Calculated properties

CuMg₂AlS₄ [I4̄, no. 82] | PET-OMAD-S (machine-learned potential) | volume: 20.2 Å³/atom
AuAsTe₄ [C2/m, no. 12], +1.5% [100] uniaxial strain | r2SCAN | volume: 27.1 Å³/atom
CuAu-ordered CuInS₂ | HSE06 | volume: 21.5 Å³/atom; vs experiment: CuInS2 (I-42d): volume 21.22 Å³/atom (diffraction)
ScAlN₂ [P4/mmm, no. 123], at a pressure of 6 GPa | r2SCAN | volume: 9.8 Å³/atom